DFT results

At the rSCAN level, rocksalt ZrC (space group No. 225) shows a volume per atom of 13 A^3/atom. Experimentally, it has a volume of 12.98 Å³/atom (298 K, diffraction). According to PBEsol, monoclinic MoNbS3Se (space group No. 6) (remark: doubtful: it includes the strain energy of another functional's geometry) has a formation energy of -1.0 eV per atom.